DFT results

ordered Al0.5Ga1.5Si2O7 in P1 by DFT (r2SCAN) => average electron effective mass 0.42 m₀
Ge2H2Cl4 in P21/c by DFT (LDA) => hole conductivity effective mass (directional harmonic mean) 1.735 m₀
Al2CaTe4 in P-42m by DFT-PBEsol => mean atomic volume 35.9 Å3/atom
SiH2Br2 in C2/c by DFT (LDA) => mean atomic volume 19.1 Å3/atom
NbS2 in P63/mmc, -2% uniaxial strain along [11-20] by HSE06+D3(BJ) => mean atomic volume 17.4 Å3/atom
TaLi7O6 in R3 by hybrid DFT (HSE06) => computed band gap E_g 6.14 eV
ordered AlAs0.8P0.2 in I-4 by DFT (r2SCAN) => ΔH_f -0.65 eV per atom
Ti2PtAl3 in P63/mmc by SCAN (remark: doubtful: it includes the strain energy of another functional's geometry) => ΔH_f -0.87 eV per atom
AlNi8 in I4/mmm by DFT (r2SCAN) => net magnetic moment μ 0.46 μB/atom
Co6PtPd in Fm-3m by PBEsol+DMFT => largest local d moment surviving at long times in the paramagnet 1.020 μB, maximum short-time (τ = 0) d-shell moment 1.699 μB, mass enhancement factor 2.678
GaNi4Ca4 in C2/m by DFT (r2SCAN) => lattice parameter a 10.52 Å, b-axis length 4.109 Å, c lattice constant 8.854 Å, mass density 4.245 g/cc, average nearest-neighbor distance ⟨d_NN⟩ 2.586 Å, angle between the a and c axes of the conventional cell 108.1 °
GaCuBeTe3 in Cc by TPSS => computed direct gap E_g,dir 1.093 eV
C10H3Br2Cl2IN2 in P1, at 1 GPa by r²SCAN+D3(BJ) => maximum distance from N to its first-shell neighbors 1.334 Å, change in cell volume -7.570 %
ordered Hg0.75Mg0.25S in Amm2, strained +1.2% in shear between [001] and [010] by hybrid DFT (HSE06) => computed band gap E_g 1.12 eV
HgSnPb3S5 in R3m by DFT (r2SCAN) => computed direct gap E_g,dir 0.667 eV
HfPbN2 in P4/nmm, keeping the BaHfN2 lattice by hybrid DFT (HSE06) => average nearest-neighbor distance ⟨d_NN⟩ 2.178 Å, average distance from the Pb site to its 5 nearest neighbors 2.812 Å
ordered Y2Si0.5Ge0.5Te in Imma, ordered, space group Imma, 46% unlike pairs by PET-OMAD-S (machine-learned potential) => ΔH_f -1.21 eV per atom
VKBr6 in F-43m by DFT-PBEsol (remark: without LO-TO splitting) => highest-frequency Γ mode without LO–TO splitting 210 cm⁻¹
PuK2Cl6 in C2/m by hybrid DFT (HSE06) (remark: doubtful) => hole conductivity effective mass (directional harmonic mean) 3.310 m₀
stannite CZGSe in I-42m, under biaxial strain of +1% in the (100) plane by CAM-B3LYP => mean atomic volume 22.5 Å3/atom; vs measured: unstrained Cu2ZnGeSe4 (I-42m): volume 21.73 Å³/atom (diffraction)
PtCoO3 in Cmmm by TPSS (remark: doubtful: it includes the strain energy of another functional's geometry) => ΔH_f -0.65 eV per atom
C11H17NO3 in P1 by HSE06+D3 => computed direct gap E_g,dir 5.889 eV
Ti5NbIr6 in Immm, on the lattice of Ti5NbCo6 by r²SCAN+rVV10 => density of states N(E) averaged over approximately E_F ± 0.4 eV 0.494 states/eV per atom
Pd3Te8 in R-3 by hybrid DFT (HSE06) => density of states N(E) averaged over approximately E_F ± 0.4 eV 0.430 states/eV per atom
Re2Ca3O7 in I4/mmm by DFT (r2SCAN) => mass density 6.723 g/cc, average nearest-neighbor distance ⟨d_NN⟩ 2.064 Å, lattice parameter a 3.834 Å, c lattice constant 20.32 Å, average distance from the Re site to its 6 nearest neighbors 1.963 Å
YCa2SrTe4 in P2/m by DFT (r2SCAN) => lattice parameter a 7.811 Å, b-axis length 4.498 Å, c lattice constant 7.850 Å, mass density 4.894 g/cc, average nearest-neighbor distance ⟨d_NN⟩ 3.164 Å, angle between the a and c axes of the conventional cell 109.3 °
CdLi4N2 in C2/m by DFT-PBEsol (remark: doubtful: it relaxed to a cell whose proportions differ from the given one's by over 8%) => average electron effective mass 0.62 m₀
ordered Ba0.5Sr0.5Zr0.5Ti0.5O3 in F-43m, +1.5% axial strain in the [001] direction by rev-vdW-DF2 (remark: doubtful) => hole conductivity effective mass (directional harmonic mean) 1.210 m₀
TiYF6 in Fm-3m by PBEsol+DMFT => largest local d moment surviving at long times in the paramagnet 0.975 μB, maximum short-time (τ = 0) d-shell moment 1.205 μB
BaSn2Te3 in P-3m1, +2.4% uniaxial strain along [0001] by vdW-DF2 => computed band gap E_g 0.85 eV
Nb3Ta8 in C2/m, at 4.5 GPa by DFT-PBEsol => density of states N(E) averaged over approximately E_F ± 0.4 eV 1.305 states/eV per atom
C14H6Mn2O6 in P-1, at 1.5 GPa by r²SCAN+D3(BJ) => mean atomic volume 10.6 Å3/atom; vs measured: C14H6Mn2O6 (P-1) at ambient pressure: volume 12.14 Å³/atom (150 K, diffraction)